First-principles data

Mo in Im-3m
functional: PET-OMAD-S (machine-learned potential)
cell volume per atom: 15 Å³ per atom
experiment: volume = 15.57 Å³/atom (diffraction)

CoGe₂NiSi₂ in #166, 4 + 4 superlattice
functional: MACE-MPA-0 (machine-learned potential)
cell volume per atom: 14 Å³ per atom

ordered Ga₀.₅Al₀.₅As in #156
functional: PBEsol
cell volume per atom: 23 Å³ per atom

ordered Ba₀.₅Sr₀.₅HfO₃ in #123
functional: PET-OMat-S (machine-learned potential)
cell volume per atom: 14 Å³ per atom

CoCuAs4 in P-1
functional: PBE
cell volume per atom: 18 Å³ per atom

Pr₂SbTaTe₂ in #115, 1 + 1 superlattice
functional: PET-OMat-S (machine-learned potential)
remark: doubtful: it relaxed to a cell whose proportions differ from the given one's by over 8%
cell volume per atom: 30 Å³ per atom

anatase HfO₂ in #141
functional: PBE
cell volume per atom: 14 Å³ per atom
experiment: HfO2 (P21/c): volume = 11.53 Å³/atom (diffraction)

WZ AlAs
functional: GFN1-xTB (tight binding)
cell volume per atom: 22 Å³ per atom
experiment: AlAs (F-43m): volume = 22.67 Å³/atom (diffraction)

AsMo₂OP in #10, 1 + 1 superlattice
functional: LDA
cell volume per atom: 17 Å³ per atom

Ag₂AlTa in #49, 2 + 2 superlattice
functional: PBEsol
cell volume per atom: 17 Å³ per atom

ordered Mg₂Si₀.₅Ge₀.₅ in #123, 1 + 1 superlattice
functional: r2SCAN
cell volume per atom: 21 Å³ per atom

ferroelectric LiO₃Ta in #161
functional: MACE-MPA-0 (machine-learned potential)
cell volume per atom: 11 Å³ per atom
experiment: volume = 10.57 Å³/atom (293 K, diffraction)

CoFe₂Mn₂NiPt₂ in #6, 1 + 1 superlattice
functional: PBEsol
cell volume per atom: 13 Å³ per atom

cubic Cl₃CsPb
functional: PBEsol
cell volume per atom: 35 Å³ per atom
experiment: volume = 35.22 Å³/atom (diffraction)

rock-salt LiCl in Fm-3m
functional: r2SCAN
cell volume per atom: 17 Å³ per atom
experiment: volume = 17.00 Å³/atom (diffraction)

N₂WZr in #164, 1 + 1 superlattice
functional: SevenNet-l3i5 (machine-learned potential)
cell volume per atom: 11 Å³ per atom